Simulation summary

Q: What does r2SCANh give for the thallium lead zirconium oxide Tl2Pb2ZrO5 (space group C2/m, no. 12) (remark: without LO-TO splitting)?
A: The maximum zone-center phonon frequency (no LO-TO splitting) is 590 1/cm.

Q: What does DFT-r2SCAN give for delta-AlO(OH) (space group Pmn21, no. 31) (remark: without LO-TO splitting)?
A: The maximum zone-center phonon frequency (no LO-TO splitting) is 2733 1/cm.
As measured, AlO(OH) (boehmite, orthorhombic, Cmc21) has a highest zone-centre phonon of 3290 cm⁻¹ (powder, 300 K, FTIR).

Q: What does DFT-r2SCAN give for AlB3O6 (space group P63/m, no. 176) (remark: without LO-TO splitting)?
A: The maximum zone-center phonon frequency (no LO-TO splitting) is 1514 1/cm.

Task: estimate the DFT-HSE06 result for BaCO3 (space group R3m, no. 160) (remark: without LO-TO splitting).
Answer: maximum zone-center phonon frequency (no LO-TO splitting) 1461 1/cm
As measured, BaCO3 (Pnma) has a highest zone-centre phonon of 1520 cm⁻¹ (unpolarised Raman).

Task: estimate the DFT-r2SCAN result for the rubidium gadolinium hafnium oxide RbGdHf2O6 (space group Cmc21, no. 36) (remark: without LO-TO splitting).
Answer: maximum zone-center phonon frequency (no LO-TO splitting) 796 1/cm

Task: estimate the r2SCAN+rVV10 result for Na2CdSnS4 (space group Pmn21) (remark: without LO-TO splitting).
Answer: maximum zone-center phonon frequency (no LO-TO splitting) 368 1/cm

Task: estimate the r2SCAN+U result for double perovskite Ba2NiWO6 (remark: without LO-TO splitting).
Answer: maximum zone-center phonon frequency (no LO-TO splitting) 814 1/cm
As measured, it has a highest zone-centre phonon of 816 cm⁻¹ (powder, Raman).

Q: What does DFT-HSE06 give for the silver iridium sulfide AgIrS2 (space group R-3m, no. 166) (remark: without LO-TO splitting)?
A: The maximum zone-center phonon frequency (no LO-TO splitting) is 420 1/cm.